According to r2SCAN meta-GGA, ScAl3O6 in P1 has a net magnetization of 0.00 μB per atom.
According to r2SCAN meta-GGA, PbTi(BO3)2 in R-3 has a formation energy per atom of -2.58 eV/atom.
According to r2SCAN meta-GGA, Sr3PbS4 in I4/mmm has an electron effective mass for density of states calculations of 0.63 m_0, a lightest principal electron mass of 0.19 m_0, a largest principal value of the conduction-band effective mass tensor of 2.10 m_0, a CB to CB+1 separation ΔE at the CBM k-point of 0.28 eV, a m*_DOS,h of 0.93 m_0 and a mh* along the lightest direction of 0.20 m_0.
According to r2SCAN+rVV10, Ta4AsTe4 in P4/mcc has a net magnetization of 0.00 μB per atom.
According to r2SCAN meta-GGA, KAlWO5 in Cc has a net magnetization of 0.00 μB per atom.
At the r2SCAN+rVV10 level, ZnB2O4 (zinc metaborate) in C2 shows a D_calc of 3.75 g/cm³, a formation energy with respect to competing phases of 93 meV atom⁻¹ and a cohesion energy of 5.97 eV/atom. Experimentally, ZnB2O4 (phase not stated) has a density of 4.2 g/cm³ (single crystal).
According to HSE06 hybrid DFT, AgHgSI in P212121 has a theoretical minimum direct band gap of 2.47 eV.
According to RPBE, LiIn3Bi in P4mm (compare: mixture) has a RPBE equilibrium volume of 27.20 Å³ per atom and a formation energy computed using the RPBE functional of -0.141 eV/atom.
According to r2SCAN+rVV10, Ca5InSb2 in I4/mcm has an average volume per atom of 29.9 Å³ per atom.
According to r2SCAN+rVV10, Ga2SiF6 in Fm-3m has a D_calc of 3.67 g/cm³, a formation energy with respect to competing phases of 132 meV atom⁻¹ and a cohesion energy of 4.43 eV/atom.
According to r2SCAN meta-GGA, Mg(IO3)2 in P21 has a D_calc of 4.62 g/cm³, a formation energy with respect to competing phases of -116 meV atom⁻¹ and a cohesion energy of 3.34 eV/atom.
According to HSE06 hybrid DFT, BiAlSCl4 in I-4 has a theoretical band gap of 3.78 eV.
According to r2SCAN, of the electrons alone, B1 lead telluride has an index of refraction of 4.843 and a birefringence magnitude of 0.000. When it is measured, the refractive index is 5.5 (at 10600 nm, 298 K).
According to HSE06+D3, NH4Hg2I3 in P-42m has an average volume per atom of 25.1 Å³ per atom.
According to r2SCAN meta-GGA, BaIrIn2 in Cmcm has an average volume per atom of 26.3 Å³ per atom. In experiments on it, the volume is 25.71 Å³/atom (diffraction).
At the r2SCAN meta-GGA level, GaSi2P in Pmn21 shows a D_calc of 3.22 g/cm³ and a cohesion energy of 4.12 eV/atom.